DFT results

When orthorhombic copper(II) cyanamide (space group Cmcm) (in the NiCN₂ lattice) is calculated with DFT-HSE06 (remark: doubtful: the cells may be in different spin or electronic states, so their differences needn't come from the stated change), the max. Γ phonon freq. (computed cell) is 2038 cm^-1.

When tetragonal ordered K₀.₅Rb₀.₅MgBi (space group P4mm) is calculated with DFT-PBEsol, the max. Γ phonon freq. (computed cell) is 246.4 cm^-1 and the ΔE_mix vs. P4/nmm RbMgBi and P4/nmm KMgBi is 1.864 meV atom⁻¹.

We ran DFT-HSE06 on monoclinic BaAg₂SiSeS₃ (space group Cm) and found that its max. Γ phonon freq. (computed cell) is 522.3 cm^-1 and its ΔE_mix vs. I-42m BaAg₂SiSe₄ and I-42m BaAg₂SiS₄ is 3.787 meV atom⁻¹.

When tetragonal KRb₃Sr₄Bi₃As (space group I4mm) is calculated with DFT-r2SCAN, the max. Γ phonon freq. (computed cell) is 151.7 cm^-1 and the ΔE_mix vs. I4mm KRb₃Sr₄Bi₄ and I4mm KRb₃Sr₄As₄ is 8.783 meV atom⁻¹.

When monoclinic ordered Ba₀.₅Sr₀.₅Ag₂S₂ (space group C2/m) is calculated with DFT-HSE06, the max. Γ phonon freq. (computed cell) is 260.5 cm^-1 and the ΔE_mix vs. P-3m1 SrAg₂S₂ and P-3m1 BaAg₂S₂ is 5.766 meV atom⁻¹.

When monoclinic ordered HgSe₀.₂₅S₀.₅Te₀.₂₅ (space group Pm) is calculated with DFT-r2SCAN, the max. Γ phonon freq. (computed cell) is 244.4 cm^-1 and the ΔE_mix vs. Amm2 Hg₄S₃Te and Amm2 Hg₄Se₃Te is 4.266 meV atom⁻¹.

When cubic Fr₂NaGaCl₆ (space group Fm-3m) is calculated with DFT-r2SCAN, the max. Γ phonon freq. (computed cell) is 282.2 cm^-1.

We ran DFT-PBEsol on triclinic Si₄SeS₅O₂ (space group P1) and found that its max. Γ phonon freq. (computed cell) is 994.6 cm^-1 and its ΔE_mix vs. C2 Si₂S₃O and C2 Si₂Se₃O is 2.269 meV atom⁻¹.

We ran DFT-HSE06 on triclinic ordered K₁.₅Rb₀.₅Sn₀.₅Ge₀.₅As₂ (space group P1) and found that its max. Γ phonon freq. (computed cell) is 256.9 cm^-1 and its ΔE_mix vs. Cm K₃RbGe₂As₄ and Cm K₃RbSn₂As₄ is 4.557 meV atom⁻¹.

We ran BEEF-vdW on orthorhombic Rb₄Li₂BiSb (space group Amm2) and found that its max. Γ phonon freq. (computed cell) is 470.7 cm^-1.

We ran DFT-r2SCAN on orthorhombic BeZn₃SeS₃ (space group Pmm2) and found that its max. Γ phonon freq. (computed cell) is 520.7 cm^-1.

We ran DFT-r2SCAN on KRb3Mg4Bi4 (space group I4mm) and found that its max. Γ phonon freq. (computed cell) is 248.4 cm^-1 and its ΔE_mix vs. P4/nmm RbMgBi and P4/nmm KMgBi is 1.438 meV atom⁻¹.

We ran DFT-r2SCAN on monoclinic Zr₂BiAsSe₂ (space group Cm) and found that its max. Γ phonon freq. (computed cell) is 240.2 cm^-1 and its ΔE_mix vs. Immm ZrAsSe and Immm ZrBiSe is -15.60 meV atom⁻¹.

When orthorhombic iron digermanide (space group Fmmm) is calculated with PET-OMat-S (machine-learned potential), the max. Γ phonon freq. (computed cell) is 286.8 cm^-1.

When monoclinic K₄Pb₂BiSb₃ (space group Cm) is calculated with DFT-r2SCAN, the max. Γ phonon freq. (computed cell) is 149.1 cm^-1 and the ΔE_mix vs. Ibam K₂PbSb₂ and Ibam K₂PbBi₂ is 0.522 meV atom⁻¹.

When trigonal Co₅NiPt₃ (space group P31m) is calculated with DFT-r2SCAN (remark: doubtful: the result may have an error that comes from the set-up or the analysis), the max. Γ phonon freq. (computed cell) is 287.1 cm^-1.

We ran DFT-r2SCAN on orthorhombic copper(I) chromite (space group Cmcm) (under uniaxial strain of -3% in the [100] direction) and found that its max. Γ phonon freq. (computed cell) is 744.9 cm^-1, its largest local spin magnetic moment μ_spin is 2.534 Bohr magnetons, its E_strain is 7.037 meV atom⁻¹ and its uniaxial tensile stress (negative in compression) is -7.008 GPa. Measurements on CuCrO2 (R-3m) find an ordered moment of 2.8 μB (for Cr, give or take 0.2, the largest moment of an elliptical helix, at 5 K, by neutron diffraction, on a single crystal).

When monoclinic BeAg₂IBr₃ (space group Cm) is calculated with DFT-r2SCAN, the max. Γ phonon freq. (computed cell) is 480.1 cm^-1 and the ΔE_mix vs. I-42m BeAg₂I₄ and I-42m BeAg₂Br₄ is -0.873 meV atom⁻¹.

When CuScBiCrO6 (space group Cm) is calculated with DFT-PBEsol (remark: doubtful), the max. Γ phonon freq. (computed cell) is 623.6 cm^-1.

We ran DFT-r2SCAN on kesterite BeCu₂SnS₄ and found that its max. Γ phonon freq. (computed cell) is 504.1 cm^-1.

When orthorhombic Mg₂LaZnHg (space group Cmcm) is calculated with PET-OMat-S (machine-learned potential), the max. Γ phonon freq. (computed cell) is 263.2 cm^-1.

We ran DFT-PBEsol on tetragonal Rb₂VF₄ (space group I4/mmm) (-1% (001) biaxial strain) and found that its max. Γ phonon freq. (computed cell) is 517.9 cm^-1, its largest local spin magnetic moment μ_spin is 2.298 Bohr magnetons, its E_strain is 1.312 meV atom⁻¹ and its average in-plane stress (tensile positive) is -1.288 GPa.

We ran MACE-MPA-0 (machine-learned potential) on BaSrCaWO6 (space group I-4) and found that its max. Γ phonon freq. (computed cell) is 778.5 cm^-1.

We ran SevenNet-l3i5 (machine-learned potential) on tetragonal ordered Ta₀.₅Nb₀.₅NiGa (space group P-4m2) and found that its max. Γ phonon freq. (computed cell) is 259.2 cm^-1 and its ΔE_mix vs. F-43m TaNiGa and F-43m NbNiGa is -2.104 meV atom⁻¹.